## SnV2BaO6 (P4/mmm)
LDA+SOC results
electronic density of states near the Fermi level (within about 0.2 eV): 0.374 states/eV per atom
largest local spin magnetic moment μ_spin: 0.192 μB
magnitude of the largest atomic orbital magnetic moment: 0.006 μB

## β-tungsten diphosphide, +2.25% [001]/[100] shear strain
rSCAN results
electronic density of states near the Fermi level (within about 0.2 eV): 0.167 states/eV per atom

## InIrTcTa (P42/mmc)
HSE06 hybrid DFT results
electronic density of states near the Fermi level (within about 0.2 eV): 0.065 states/eV per atom

## USbTe (I4/mmm)
MVS results
electronic density of states near the Fermi level (within about 0.2 eV): 0.471 states/eV per atom
near-EF spin polarization: 71.36 %
largest local spin magnetic moment μ_spin: 2.720 μB
measured: USbTe (tetragonal P4/nmm): ordered moment = 1.93 μB (single crystal, for U, magnetization)

## CsCl-type RuTi, -1% strain applied along the [111] axis
SCAN+rVV10 results
electronic density of states near the Fermi level (within about 0.2 eV): 0.217 states/eV per atom
⟨vF⟩: 7.058 10⁵ m/s
energy relative to the unstrained structure: 1.103 meV per atom
uniaxial normal stress (compression negative): -2.572 GPa

## Ag (silver), (111) in-plane biaxial strain of -1.5%
DFT-LDA results
electronic density of states near the Fermi level (within about 0.2 eV): 0.252 states/eV per atom
⟨vF⟩: 14.56 10⁵ m/s

## Au5Zn4Pb (P4/mmm)
vdW-DF3-opt2 results
electronic density of states near the Fermi level (within about 0.2 eV): 0.278 states/eV per atom

## Ga2PbZnBa (Imm2)
PBEsol+D3(BJ) results
electronic density of states near the Fermi level (within about 0.2 eV): 0.286 states/eV per atom